Ni2CuAl2 (P3m1); PBEsol; formation energy: -0.35 eV/atom
CoNi₂AgAl₄ (P4/mmm, no. 123), neutral vacant nickel site, periodic cell with 32 atoms; r²SCAN; mean outward NN displacement Δr around the defect: -0.028 angstrom; greatest distance moved by any host atom: 0.035 angstrom
epsilon-TaN (P6̄2m, no. 189), (101̄0)-oriented surface, 16.5 Å slab; r2SCAN+rVV10; density of states within about 0.2 eV of the Fermi energy: 0.222 states/eV per atom
KNaPdSe2 (Cmc21), Fe substituting for Pd, 1 in 6; r²SCAN; total magnetization of the cell: 4 μB; highest spin magnetic moment among all atomic sites: 3.469 μB
Mo2Ir3Rh3 (P-6m2), Fe substituting for Ir, 1 in 9; HSE06 (remark: doubtful: it includes the strain energy of another functional's geometry); energy of substitution: 0.53 eV
perovskite YRuO₃, (001)-oriented surface, 5.1 Å slab; PBEsol; surface energy γ: 1.66 J/m2
CaMgO₄ (P2₁/c, no. 14); PBEsol (remark: doubtful); me*: 2.01 m_e
HfRhCoGa (F-43m), (110) surface, 6.5 Å film; PBEsol; WF: 4.43 eV
ZrTa₃C₄ (I4/mmm, no. 139); PBEsol; density of states within about 0.4 eV of the Fermi energy: 0.300 states/eV per atom
tetragonal KMnF₃ (I4/mcm, no. 140); PBEsol; highest spin magnetic moment among all atomic sites: 4.266 μB; vs experiment: KMnF3 (Pnma): ordered moment 4.8 μB (for Mn, 10 K, neutron powder diffraction)
MnRuNiAl (F-43m), (110) surface, 4.1 Å film; HSE06 (remark: doubtful: it includes the strain energy of another functional's geometry); surface energy γ: 2.03 J/m2
ScPdP (P6̄2m, no. 189); r2SCAN+SOC; computed bandgap: 0.00 eV
PtAl4Ge (P4/mmm), (101) surface, 13.8 Å film; HSE06 (remark: doubtful: it includes the strain energy of another functional's geometry); surface energy γ: 0.94 J/m2
ZnSe (R3m, no. 160), (112̄0)-oriented surface, 8.0 Å slab; HSE06; mean distance to the closest neighbouring atom: 2.405 angstrom; film thickness measured between the outermost atomic centers: 6.409 angstrom; shortest nearest-neighbor distance: 2.381 angstrom
Mg₃Y₃AgZn₂ (P31m, no. 157); WC; density of states within about 0.4 eV of the Fermi energy: 0.866 states/eV per atom
double perovskite Sr₂LuNbO₆, (010)-oriented surface, 11.6 Å slab; HSE06; computed bandgap: 4.54 eV